Calculated properties

rigid-ion Morse (force field) run on tetragonal Ca4ZnO5 in I4/mmm, -0.8% [001] uniaxial strain finished: average volume per atom = 12.8 Å3/atom
GGA-PBEsol run on CsCl-type TlCl finished: average volume per atom = 26.6 Å3/atom; vs measured: volume = 29.68 Å³/atom (diffraction)